rock-salt InAs [Fm-3m] (-4.5% uniaxial strain along [110]) was studied in PBEsol, where its average volume per atom equals 22.2 Å³ per atom. As measured, unstrained InAs (F-43m) has a volume of 27.79 Å³/atom (diffraction). hexagonal Ru4CuAl5 [P-6m2] was studied in MS-PBEl, where its DOS within ~0.2 eV of EF equals 0.434 states/eV per atom. Within CAM-B3LYP, rhombohedral Hf2PtNiGe2 [R3m] (remark: without LO-TO splitting) is found to have a top zone-centre optical mode of 249 cm⁻¹. Within r2SCAN, hexagonal YAuIn [P-62m] (remark: without LO-TO splitting) is found to have a top zone-centre optical mode of 170 cm⁻¹. rhombohedral MgHgO2 [R-3m] was studied in PBEsol+D3(BJ), where its lowest optical phonon frequency at Γ (imaginary shown as negative) equals 127.5 cm⁻¹, its orientationally averaged electronic relative permittivity εr,∞ equals 5.523, its direction-averaged n(0) equals 2.350 and its signed birefringence (nε − nω) equals 0.291. trigonal TiSn3C4 [P3m1] was studied in PET-OMAD-S (machine-learned potential) (remark: without LO-TO splitting), where its top zone-centre optical mode equals 707 cm⁻¹. Within rVV10, tetragonal NbV2Rh3 [P4/mmm] is found to have an average volume per atom of 14.7 Å³ per atom. Within r2SCAN, LuScSe2O6F2 [Pm] is found to have a computed band gap of 4.21 eV. tetragonal Sb2Al3N5 [I-4m2] (at p = 3 GPa) was studied in MACE-MPA-0 (machine-learned potential), where its lowest optical phonon frequency at Γ (imaginary shown as negative) equals -304.8 cm⁻¹. tetragonal Rb2AsOF5 [I4mm] ((110) plane strained biaxially by -0.5%) was studied in PBEsol, where its average volume per atom equals 17.5 Å³ per atom. CdI2-type silicon disulfide (ε_[11-20] = +1%, uniaxial) was studied in PET-OMat-S+D3(BJ) (machine-learned potential) (remark: without LO-TO splitting), where its top zone-centre optical mode equals 569 cm⁻¹. Experimentally, unstrained SiS2 (bulk chain structure of edge-sharing tetrahedra, Ibam) has a highest zone-centre phonon of 630 cm⁻¹ (Raman). monoclinic CsRbGaInO4 [P2/m] was studied in r2SCAN, where its lowest optical phonon frequency at Γ (imaginary shown as negative) equals 11.22 cm⁻¹, its orientationally averaged electronic relative permittivity εr,∞ equals 4.003 and its direction-averaged n(0) equals 2.001. Within PET-OMAD-S+D3(BJ) (machine-learned potential), rhombohedral MgZn4O5 [R3m] is found to have an elastic stiffness coefficient c44 of 32.42 GPa, a Poisson's ratio (Voigt–Reuss–Hill average) of 0.378, a vL (polycrystal) of 6.093 km s⁻¹, a polycrystalline shear wave velocity of 2.703 km s⁻¹ and a Debye temperature from elastic constants of 401.1 K. Within LDA, tetragonal HfPtO4 [I4_1md] is found to have a mh* (harmonic average over directions) of 1.525 m₀. zinc-blende ZnTe was studied in r2SCAN+D3(BJ)-ATM, where its orientationally averaged electronic relative permittivity εr,∞ equals 7.831, its direction-averaged n(0) equals 2.798 and its signed birefringence (nε − nω) equals 0.000. Experimentally, it has an electronic permittivity of 7.28 (sphalerite) and a refractive index of 2.79 (at 1064 nm). tetragonal Sr3MgAg2 [P4/mmm] was studied in MS0, where its average volume per atom equals 32.4 Å³ per atom. Within LDA, hexagonal LaRuZn [P-6m2] is found to have a ΔEf of -0.10 eV/atom. Within MS-PBEl, hexagonal Fr6O2IBr [P-6m2] is found to have a computed band gap of 1.74 eV. Within PET-MAD-S 1.6 (machine-learned potential), tetragonal Au2AgZn [P4/mmm] (at p = 9 GPa) (remark: without LO-TO splitting) is found to have a top zone-centre optical mode of 198 cm⁻¹. tetragonal Li2BaS2 [I4/mmm] was studied in PBEsol+D3(BJ), where its ΔEf equals -1.80 eV/atom. Within LDA, FeSi [Pm-3m] (+3% biaxial strain in the (001) plane) is found to have a DOS within ~0.2 eV of EF of 0.430 states/eV per atom, an E_strain of 29.67 meV/atom and a mean biaxial stress (tension positive) of 15.15 GPa. Within r2SCAN, monoclinic Ti2Cu3 [C2/m] is found to have a DOS within ~0.2 eV of EF of 0.638 states/eV per atom, an isotropically averaged Drude plasma energy of 3.192 eV and a direction-averaged ρλ of 15.28 10⁻¹⁶ Ω m². Within CHGNet 0.3.0 (machine-learned potential), stannite copper cadmium tin selenide ((100) plane strained biaxially by -3.6%) is found to have a lowest optical phonon frequency at Γ (imaginary shown as negative) of 27.46 cm⁻¹. Within PBEsol, hexagonal Zr4AuAlN2 [P-6m2] is found to have an elastic stiffness coefficient c33 of 276.0 GPa, an elastic stiffness coefficient c44 of 68.30 GPa, a Poisson's ratio (Voigt–Reuss–Hill average) of 0.298, a vL (polycrystal) of 5.713 km s⁻¹, a polycrystalline shear wave velocity of 3.062 km s⁻¹ and a Debye temperature from elastic constants of 403.4 K.